DFT results

r²SCAN+SOC gives the (001) surface of Y2Te3 (space group Fddd) (12.9 Å film) (remark: doubtful: it includes the strain energy of another functional's geometry) a surface energy σ of 0.4 J/m2.
GGA-PBEsol predicts that a neutral vacancy on the Cr sublattice (V$_{Cr}$) in Hf$_{2}$Cr$_{3}$Mn (space group R$\bar{3}$m) (24-atom cell, μ$_{i}$ = μ$_{i}$(pure element)) has a ΔE$_{f}$ of 3.3 eV.
GGA-PBEsol gives the (100) facet of PdNiGeSi (space group Pmn2$_{1}$) (5.0-Å-thick slab) a work function φ of 4.5 eV.
r²SCAN gives a neutral vacancy on the Ba sublattice (V$_{Ba}$) (next to 1 Ag and 2 Rh) in Ba$_{8}$Rh$_{3}$Ag (space group R$\bar{3}$m) (24-atom cell, μ$_{i}$ = μ$_{i}$(pure element)) a ΔE$_{f}$ of 1.4 eV.
PET-MAD-S 1.6 (machine-learned potential) predicts that Sb substituting for Bi (site 1 of 2) in Ba2Bi2O7 (space group Imma) (1 in 8) has a substitution energy of -2.2 eV.
r²SCAN gives a (10-10) film of Y$_{4}$PdZn$_{2}$Al (roughly 7 Å in thickness, a {211} face of the cubic parent, outermost aluminum substituted with tin) a density of states N(E) averaged over approximately E$_{F}$ ± 0.2 eV of 0.737 states/eV per atom.
MS1 predicts that a substitutional Mn impurity at the Ag site (Mn$_{Ag}$) in NaAg$_{3}$TiTe$_{4}$ (space group P$\bar{4}$3m) (substituted fraction x = 1/12) has a net spin magnetization integrated over the cell of 4 μ_B and a maximum local spin moment of 4.185 μ_B.
N12-SX gives the (101) surface of Ga2Te5 (space group I4/m) (15.4 Å film) a calculated E$_{g}$^dir of 1.700 eV. Experimentally, Ga2Te5 (I4/m) has a smallest direct gap of 1.36 eV (film, optical absorption corrected for scattering).
GGA-PBEsol predicts that HfZrSi$_{4}$C$_{6}$ (space group Cm) has an electron effective mass of 0.31 mₑ.
r²SCAN predicts that a substitutional Cl impurity at the C site (Cl$_{C}$) in CV$_{2}$ (space group P$\bar{3}$m1) (substituted fraction x = 1/9) (remark: doubtful) has a substitution energy of 3.0 eV.
r²SCAN predicts that NiAlNO (space group P4/nmm) has a C33 of 152.6 GPa, a C44 of 33.18 GPa, a Poisson's ratio (Voigt–Reuss–Hill average) of 0.372, a polycrystalline longitudinal sound velocity of 7.170 km/s, a shear sound speed (polycrystalline) of 3.233 km/s and an elastic-constant Debye temperature T$_{D}$ of 497.9 K.
GGA-PBEsol predicts that the (110) facet of HfTaW$_{2}$Si$_{2}$ (space group Fmm2) (4.4-Å-thick slab) has a calculated bandgap of 0.0 eV.
PET-MAD-S 1.6 (machine-learned potential) gives InGa$_{4}$NAs$_{4}$ (space group R3m) a lowest ω$_{opt}$(Γ) (< 0 if imaginary) of 40.99 1/cm.
GGA-PBEsol gives a substitutional Ni impurity at the Zn site (Ni$_{Zn}$) in Hf$_{4}$ZnInN$_{2}$ (space group P$\bar{6}$m2) (substituted fraction x = 1/4) a substitution energy of 0.4 eV.
r²SCAN+rVV10 predicts that the (11-20) surface of MgZr2N (space group R3m) (6.5 Å film) has a work function φ of 3.1 eV.
GGA-PBEsol gives the (110) facet of V$_{8}$Au (space group I4/mmm) (12.5-Å-thick slab) a density of states N(E) averaged over approximately E$_{F}$ ± 0.2 eV of 1.356 states/eV per atom.